Simulation summary

LiCH3O3 [Pna21], -1% biaxial strain in the (001) plane / PBE+D3(BJ) / calculated smallest valence-to-conduction band gap at the same k-point: 5.238 eV
tetragonal Sr2AlNbO6 [P4/mmm], +1.6% (001) biaxial strain / DFT (PBE) / calculated smallest valence-to-conduction band gap at the same k-point: 1.140 eV
orthorhombic B3Sb2As [Imm2], +1.5% (001) biaxial strain / HSE06+D3(BJ) / calculated smallest valence-to-conduction band gap at the same k-point: 1.890 eV
monoclinic Ga4Al2SbPAs4 [C2], +2% biaxial strain in (001), no Poisson relaxation / HSE06@PBE / calculated smallest valence-to-conduction band gap at the same k-point: 1.075 eV
orthorhombic Y3Sc4GaN8 [Pmmm], uniaxial [100] strain of -2% / HSE06+D3(BJ)-ATM / calculated smallest valence-to-conduction band gap at the same k-point: 1.073 eV
tetragonal WSe3 [P-421m] / GFN1-xTB (tight binding) (remark: doubtful: it relaxed to a cell whose proportions differ from the given one's by over 8%) / calculated smallest valence-to-conduction band gap at the same k-point: 0.860 eV
trigonal Sn3S4Se2 [P-3m1] / HSE06 hybrid DFT / calculated smallest valence-to-conduction band gap at the same k-point: 1.892 eV
Ga3Al3As5P [P3m1] / DFT (PBE) / calculated smallest valence-to-conduction band gap at the same k-point: 0.828 eV
orthorhombic GeSi3O8 [Pmmm] / HSE06 hybrid DFT / calculated smallest valence-to-conduction band gap at the same k-point: 6.012 eV
orthorhombic Rb2PdTe2 [Immm], -1.5% (001) biaxial strain / HSE06@PBE / calculated smallest valence-to-conduction band gap at the same k-point: 2.210 eV
trigonal Cd2SeTe [P3m1] / DFT (PBE) / calculated smallest valence-to-conduction band gap at the same k-point: 0.263 eV
tetragonal NaNbO3 [P4mm] / HSE06 hybrid DFT / calculated smallest valence-to-conduction band gap at the same k-point: 4.042 eV [expt.: NaNbO3 (Pbcm): smallest direct gap = 4.45 eV (295 K, spectroscopic ellipsometry)]
trigonal Si3As4 [P31c], -1.2% (0001) biaxial strain / HSE03 / calculated smallest valence-to-conduction band gap at the same k-point: 0.641 eV
InPO4 [P3121] / r2SCAN meta-GGA / calculated smallest valence-to-conduction band gap at the same k-point: 3.894 eV
cubic perovskite CaTiO3 / GW (G₀W₀@PBEsol) / calculated smallest valence-to-conduction band gap at the same k-point: 3.965 eV [expt.: CaTiO3 (orthorhombic perovskite, Pnma): smallest direct gap = 3.5 eV (Gamma-Gamma, approximate)]
CSiO4 [F-43m] / PBEsol+U / calculated smallest valence-to-conduction band gap at the same k-point: 5.856 eV
rhombohedral In2GaAlO6 [R3] / HSE06@PBE / calculated smallest valence-to-conduction band gap at the same k-point: 3.557 eV
TiSi2O6 [C222] / WC / calculated smallest valence-to-conduction band gap at the same k-point: 4.275 eV
NaLiClBr [R3m] / DFT (PBE) / calculated smallest valence-to-conduction band gap at the same k-point: 4.492 eV
TiO2-II [Pbcn], +1% uniaxial strain along [001] / MS2 / calculated smallest valence-to-conduction band gap at the same k-point: 3.066 eV [expt.: unstrained TiO2 (anatase, I41/amd): smallest direct gap = 3.5 eV]
MgZnSe2 [R3m], +1.5% uniaxial strain along [0001] / HSE06@PBE / calculated smallest valence-to-conduction band gap at the same k-point: 2.586 eV
TlGa3AlN5 [R3m] / HSE06 hybrid DFT / calculated smallest valence-to-conduction band gap at the same k-point: 0.793 eV
pyrite-type CdS2 [Pa-3] / LDA (VWN) / calculated smallest valence-to-conduction band gap at the same k-point: 1.274 eV
tetragonal SrAl2TiO6 [I-42m] / AM05 / calculated smallest valence-to-conduction band gap at the same k-point: 1.624 eV
zinc-blende AlP / DFT (PBEsol) / calculated smallest valence-to-conduction band gap at the same k-point: 3.133 eV [expt.: smallest direct gap = 3.63 eV (zincblende, at zone centre, extrapolated to 0 K)]
K2MgH4 [I4/mmm], +1.2% biaxial strain in the (001) plane / PBE0@PBE / calculated smallest valence-to-conduction band gap at the same k-point: 5.678 eV
YScAlN3 [Imm2], +2.4% uniaxial strain along [001] / DFT-LDA / calculated smallest valence-to-conduction band gap at the same k-point: 0.819 eV
orthorhombic CuSe2NbO7 [Cmcm] / HSE06 hybrid DFT / calculated smallest valence-to-conduction band gap at the same k-point: 1.307 eV
GeSi2O6 [C2], +4.5% shear strain between [010] and [100] / HSE06@PBE / calculated smallest valence-to-conduction band gap at the same k-point: 6.787 eV
rhombohedral ScB5N6 [R32], in the AlB5N6 lattice / DFT-LDA / calculated smallest valence-to-conduction band gap at the same k-point: 1.933 eV
monoclinic ZrPtS4 [P2/m], uniaxial [010] strain of -3% / DFT (PBE) / calculated smallest valence-to-conduction band gap at the same k-point: 0.754 eV
NbNO [I41md], +3% biaxial strain in the (001) plane / GW (G₀W₀@PBE) / calculated smallest valence-to-conduction band gap at the same k-point: 2.030 eV [expt.: NbNO (P21/c): band gap = 2.1 eV (film)]